Simulation summary

r2SCAN meta-GGA predicts that wadsleyite (Mg2SiO4) (remark: without LO-TO splitting) has a highest Γ-point phonon frequency of 945 cm-1. As measured, Mg2SiO4 (spinel, Fd-3m) has a highest zone-centre phonon of 837 cm⁻¹ (powder, micro-Raman).
r²SCAN+rVV10 predicts that In2TeSe2 in No. 109 has a G-modulus of 12 GPa and an E-modulus of 29 GPa.
r²SCAN+rVV10 gives a (0 1 0)-oriented surface of CuHf2Ge4 in No. 63 a vacuum work function of 4.36 eV.
Boltzmann equation in the hybrid HSE06 gives Zn2SiO4-III in No. 62 a wave-like tunneling fraction of κL at 300 K from the Boltzmann transport equation with HSE06 of 1.76 %, an anisotropy factor κ_lat(max)/κ_lat(min) at T = 300 K from the BTE with the HSE06 hybrid functional of 1.38, a phonon thermal conductivity κph in the direction where it is lowest, from the Boltzmann equation with HSE06 at 300 K of 11.09 W/(m·K), an average phonon linewidth as a percentage of frequency at 300 K from a BTE calculation at the HSE06 level of 1.23 % and a directionally averaged HSE06 κL at 300 K of 13.7 W/(m·K).
r2SCAN meta-GGA predicts that a (21-31)-oriented surface of CoY3O6 in No. 148 (nonmagnetic calculation) has an IP of 4.68 eV.
r²SCAN+rVV10 gives the (131) surface of Y3Au4Zn2 in Amm2 a surface formation energy of 1.33 J/m2.
r2SCAN meta-GGA predicts that LiFe6Ge4 in R-3m has a formation enthalpy of -0.11 eV per atom.
the Wannier-Mott model (on r²SCAN's masses and permittivity) predicts that MgAl2GeN4 in I-42m (remark: by the Wannier-Mott model) has a theoretical exciton binding energy Eb accounted for in the optical band gap of 0.16 eV.
Boltzmann equation in the hybrid HSE06 gives CdCN2 in No. 166 a wave-like tunneling fraction of κL at 300 K from the Boltzmann transport equation with HSE06 of 5.65 %, an anisotropy factor κ_lat(max)/κ_lat(min) at T = 300 K from the BTE with the HSE06 hybrid functional of 1.61, a phonon thermal conductivity κph in the direction where it is lowest, from the Boltzmann equation with HSE06 at 300 K of 3.91 W/(m·K), an average phonon linewidth as a percentage of frequency at 300 K from a BTE calculation at the HSE06 level of 5.72 %, an orientationally averaged κph at T = 300 K from the BTE with HSE06 force constants of 4.71 W/(m·K) and a HSE06 mean lattice thermal conductivity κ_lat at 300 K including boundary scattering in 20 nm grains of 2.38 W/(m·K).
r²SCAN with the coupling to phonons gives Al4Se3S2 in No. 12 an electronic heat capacity coefficient calculated with r2SCAN, after any correction for spin-orbit interaction of 6.14 mJ/(mol K²).
r2SCAN meta-GGA predicts that Nb2Ca3O8 in No. 88 (remark: without LO-TO splitting) has a highest Γ-point phonon frequency of 822 cm-1.
DD-r²SCANH with spin-orbit coupling gives GaAgO2 in No. 33 a theoretical E_gap of 2.43 eV. As measured, GaAgO2 (Pna21) has a band gap of 2.19 eV (powder).
r²SCAN, with HSE06's ε∞ gives Pd2MnZn2O8 in No. 12 a total (electronic + ionic) dielectric constant of 12.9.
r²SCAN+rVV10 predicts that Sc2CaS4 in No. 62 has a volumetric mass density of 2.98 g/cm3, an energy above the convex hull of competing phases of -12 meV per atom and a cohesive energy Ec of 5.58 eV per atom.
r²SCAN+rVV10 gives a (1 0 0)-oriented surface of SbTeSe3 in No. 2 a surface formation energy of 0.29 J/m2.
r²SCAN+U predicts that NiCs2O2 in No. 139 has a theoretical Kane energy at the minimum direct band gap of 0.00 eV, a theoretical optical absorption edge minus bandgap of 0.03 eV, a Δn at 589 nm of 0.433 and a real refractive index (589 nm) of 1.98.